DFT results

[HSE06] CoGe2 (space group I4/mcm): calculated electronic band gap = 0.0 eV [experiment: CoGe2 (phase not stated): band gap 0 eV (metallic, no gap)]
[B3LYP] monoclinic Cu2SiS3 (space group Cc), -1.5% biaxial strain in the (001) plane: calculated electronic band gap = 2.8 eV [experiment: unstrained Cu2SiS3 (Cc): band gap 2.56 eV (powder)]
[HSE06] Y6Ru4AgAu (space group I4/mmm): calculated electronic band gap = 0.0 eV
[HSE06] Na₂InGaH₄ (space group No. 38): calculated electronic band gap = 1.6 eV